Sc2FeS4 (I41/amd); HSEsol; maximum local spin moment 3.458 Bohr magnetons
Fe3Co7Pd2 (Pmmm), neutral H interstitial, 36-atom cell; HSE06; maximum local spin moment 3.324 Bohr magnetons
Cs2SrMnBr6 (cesium strontium manganese bromide) (P-3m1, #164), (10-10) face, 20.0 Å film; HISS; maximum local spin moment 4.710 Bohr magnetons
RbTiSe2 (rubidium titanium selenide) (C2/c, #15), (001) face, 11.0 Å film; PBEsol; maximum local spin moment 0.789 Bohr magnetons
Rb3CrH6 (rubidium chromium hydride) (Fm-3m, #225), (110) face, 9.3 Å film; r²SCAN+rVV10; maximum local spin moment 2.364 Bohr magnetons
CrSbS3(001) slab (Pnma, #62), 6.3 Å film; r²SCAN+rVV10; maximum local spin moment 2.909 Bohr magnetons
MnSe2O5(001) slab (C2/c, #15), 5.1 Å film; HSE06; maximum local spin moment 4.411 Bohr magnetons
Rb2NiCl5 (I4mm), (100) surface, 17.6 Å film; LDA; maximum local spin moment 0.639 Bohr magnetons
LiLa2FeO6 (R-3); r2SCAN (remark: not the ground state); maximum local spin moment 2.456 Bohr magnetons
perovskite YTiO3 (Pnma); r2SCAN; maximum local spin moment 0.713 Bohr magnetons; vs experimental value: ordered moment = 0.753 μB (for Ti, the component along the 7.6 Å axis, at 2 K, by neutron diffraction, on a powder)
BiMnSe2Br (Pnma, #62); r²SCAN+rVV10 (remark: not the ground state); maximum local spin moment 4.577 Bohr magnetons
cuprite (Cu2O), Mo-on-Cu substitution (Mo_{Cu}), 1 in 32; r2SCAN (remark: doubtful); maximum local spin moment 2.358 Bohr magnetons
MgNiN (magnesium nickel nitride) (P4/mmm, #123), (110) face, 13.2 Å film; PBEsol (remark: doubtful); maximum local spin moment 0.289 Bohr magnetons
CaFeTeO6 (P312); LAK; maximum local spin moment 1.872 Bohr magnetons
AlGaPAs (P3m1, #156), neutral Al on the P site (Al_{P}), 36-atom cell; DSH; maximum local spin moment 0.224 Bohr magnetons
LaMoO4 (lanthanum molybdenum oxide) (C2/c, #15), (010) face, 17.2 Å film; r2SCAN; maximum local spin moment 1.109 Bohr magnetons
KCrSeTe (R3m); Hartree-Fock; maximum local spin moment 3.439 Bohr magnetons
Mg-Co compound MgCo (Fd-3m, #227), neutral vacancy on the Mg sublattice (V_{Mg}), 24-atom cell; TM; maximum local spin moment 1.692 Bohr magnetons
Cd4MnSe4Te (I-4); vdW-DF2; maximum local spin moment 4.213 Bohr magnetons
Fr2NaFeCl6 (francium sodium iron chloride) (Fm-3m, #225), (110) face, 7.3 Å film; HSE06 (remark: doubtful: the result may have an error that comes from the set-up or the analysis); maximum local spin moment 4.147 Bohr magnetons
Cs2NaFeH6 (cesium sodium iron hydride) (P-3m1, #164), (11-20) face, 9.2 Å film; HSEsol; maximum local spin moment 0.974 Bohr magnetons
CoNiCu3Al5 (P4mm), (110) surface, 6.2 Å film; r²SCAN+rVV10; maximum local spin moment 1.284 Bohr magnetons
NaRuPb2O6 (sodium ruthenium lead oxide) (P21/c, #14), (001) face, 4.0 Å film; PBEsol; maximum local spin moment 0.433 Bohr magnetons
LiMnSb (lithium manganese antimonide) (P4/nmm, #129); optB88-vdW; maximum local spin moment 3.829 Bohr magnetons
monoclinic NbGdO4, N-on-O substitution (N_{O}) (3-fold site), 1 in 16; GAM; maximum local spin moment 6.765 Bohr magnetons
Co-Ag-Cu compound CoAg2Cu (R3m, #160), (11-20) face, 5.4 Å film; HSE06; maximum local spin moment 2.084 Bohr magnetons
NiCsC3N3S3 (P21/c, #14); r2SCAN; maximum local spin moment 1.603 Bohr magnetons
Mg5VO6 (magnesium vanadium oxide) (C2/m, #12), (010) face, 9.0 Å film; r2SCAN; maximum local spin moment 1.909 Bohr magnetons
CoAg2Ba2O2Se2(100) slab (I4/mmm, #139), 4.0 Å film; r2SCAN; maximum local spin moment 2.468 Bohr magnetons
SnGa20P15Sb6 (Cm, #8); r²SCAN+rVV10 (remark: doubtful); maximum local spin moment 0.040 Bohr magnetons
Ba3Cr2S6 (barium chromium sulfide) (R-3c, #167); BEEF-vdW (remark: not the ground state); maximum local spin moment 2.969 Bohr magnetons
Be12Cd4Zn8Te23Br (P3m1); r²SCAN+D4 (remark: doubtful: the moment doesn't fit the electron count, so bands are partly filled on this k-mesh); maximum local spin moment 0.042 Bohr magnetons